Computed values

In4 N1 P3 (#160) | PET-MAD-S 1.6 (machine-learned potential) | K_0: 75 GPa
O8 Si2 Sn1 Ti1 (#47) | PBE | K_0: 213 GPa
ordered Ba₀.₂₅Sr₀.₇₅ (#225) | PBE | K_0: 17 GPa
rock-salt GeSe (#225) | LDA | K_0: 70 GPa [experiment: GeSe (Pnma): bulk modulus = 37.9 GPa]